Simulation summary

BaCrN2 [I-42d] | r²SCAN | shear modulus 39 GPa | modulus of elasticity in tension 104 GPa
monoclinic YIn3N4 [Cm, No. 8], (010) surface | r²SCAN | surface energy per unit area 1.4 J/m^2
rhombohedral Cu3Ti3S8 [R-3m, No. 166], (0001) surface | r²SCAN | workfunction 5.3 eV
rhombohedral Zr3Fe8Cu [R3m, No. 160] | r²SCAN | site magnetic moment (max.) 2.52 μ_B | μ_0M 1.05 T | magnitude of the spin polarization at the Fermi level 30 % | energy gain of the FM state over the most stable alternative spin configuration 28 meV per magnetic atom
SrCa5O6 [C2/m] | G0W0 with spin-orbit coupling | calculated electronic band gap 6.3 eV
rhombohedral Zr4CN3 [R-3m, No. 166] | r²SCAN | shear modulus 166 GPa | modulus of elasticity in tension 408 GPa
Hf4C2O [C2/m] | r²SCAN | B_0 193 GPa
FeNiSi [Pnma] | r²SCAN | calculated electronic band gap 0.0 eV
orthorhombic Mg2ZnTe3 [Cmc21, No. 36] | r2SCAN+rVV10 | shear modulus 15 GPa | modulus of elasticity in tension 41 GPa
monoclinic Rb2AsS3 [C2/m, No. 12] | r2SCAN+rVV10 | shear modulus 5 GPa | modulus of elasticity in tension 14 GPa
GeAs2S6 [R3] | r2SCAN+rVV10 | theoretical density 3.37 g/cm3 | E_hull (compound itself excluded from the hull) 196 meV/atom | cohesive energy (E_coh) 3.22 eV atom⁻¹
monoclinic Ca3Mo2O7 [Cc, No. 9] | r2SCAN+U+rVV10 | shear modulus 67 GPa | modulus of elasticity in tension 177 GPa
hexagonal Bi2Ta3S6 [P63/mcm, No. 193] | r²SCAN | theoretical density 7.68 g/cm3 | E_hull (compound itself excluded from the hull) -38 meV/atom | cohesive energy (E_coh) 5.22 eV atom⁻¹ | Fermi-level density of states 0.30 per eV per atom
rhombohedral Na4BaSb2 [R-3m, No. 166] | r2SCAN+rVV10 | theoretical density 3.61 g/cm3 | E_hull (compound itself excluded from the hull) 13 meV/atom | cohesive energy (E_coh) 2.53 eV atom⁻¹
tetragonal PrFe4B4 [P42/n, No. 86] | r²SCAN (remark: 4f moments left out) | site magnetic moment (max.) 1.85 μ_B | μ_0M 0.00 T | magnitude of the spin polarization at the Fermi level 0.00 % | energy gain of the FM state over the most stable alternative spin configuration -119 meV per magnetic atom
monoclinic Ti5Te8 [C2/m, No. 12] | PBEsol+DMFT at 600 K with a fixed double counting, paramagnetic | PM-state E_gap (DMFT) 0.0 eV | m*/m_band (DMFT) 1.42 | DMFT Sommerfeld coefficient per mole of formula units 41.5 mJ/(mol K²) | max. local √⟨m_z²⟩ (DMFT) 1.64 μ_B | maximum persistent local magnetic moment along one axis in the paramagnetic state (DMFT) 0.44 μ_B
tetragonal Zr3GeO8 [I-42m, No. 121], (105) surface | r²SCAN | surface energy per unit area 1.6 J/m^2
beta-K2Te2 | HSE | calculated direct gap E_g^dir 1.45 eV
orthorhombic YMn2B6 [Immm, No. 71] | r²SCAN | B_0 207 GPa
rhombohedral SiAsSe3 [R-3, No. 148] | HSE | calculated electronic band gap 1.8 eV
monoclinic Na2ZnGeO4 [Pc, No. 7] | the RPA on the volume (on PBEsol's orbitals) | volume in the random-phase approximation 13.33 Å³/atom; vs measured: volume = 13.26 Å³/atom (diffraction)
orthorhombic NiAl3 [Pnma, No. 62], (101) surface, spin-unpolarized | r²SCAN | workfunction 4.0 eV
orthorhombic GaRuO4 [Cmmm, No. 65] | r²SCAN | atomic volume 10 Å³/atom
trigonal CoAs2O6 [P-31m, No. 162] | r2SCAN+U+rVV10 | magnetic moment per atom 0.0 μB/atom
rhombohedral AlSiTe [R-3m, No. 166] | diffusion Monte Carlo on cohesion (with LDA's fixed nodes, against r2SCAN) | DMC correction to E_coh 0.06 eV atom⁻¹
hexagonal CsMgI3 [P63/mmc, No. 194] | r2SCAN+U | magnetic moment per atom 0.0 μB/atom
Nb2InC MAX phase [P63/mmc, No. 194] | r²SCAN | formation enthalpy -0.5 eV atom⁻¹
Mn5Ir [Cmmm], (130) surface | r²SCAN | surface energy per unit area 2.0 J/m^2
triclinic Cu4Mo5O17 [P-1, No. 2], (10-1) surface | r²SCAN | surface energy per unit area 0.5 J/m^2
TaMnCo4 [F-43m], (210) surface | r²SCAN | workfunction 4.2 eV
triclinic Li3Cr2(PO4)2F2 [P-1, No. 2] | r2SCAN+U | theoretical density 3.25 g/cm3 | E_hull (compound itself excluded from the hull) 36 meV/atom
tetragonal Ag2CdGeTe4 [I-4, No. 82], light: sun, lifetime: 1, gap: HSE06, bands: hse06 | a photovoltaic cell's simulation (drift-diffusion, with HSE06's gap and carriers and r2SCAN's spectrum) | photovoltaic efficiency η in sunlight 2.6 % | open-circuit voltage under solar illumination 0.13 V | I_sc per watt of incident sunlight 455 mA/W | fill factor under solar illumination 44 %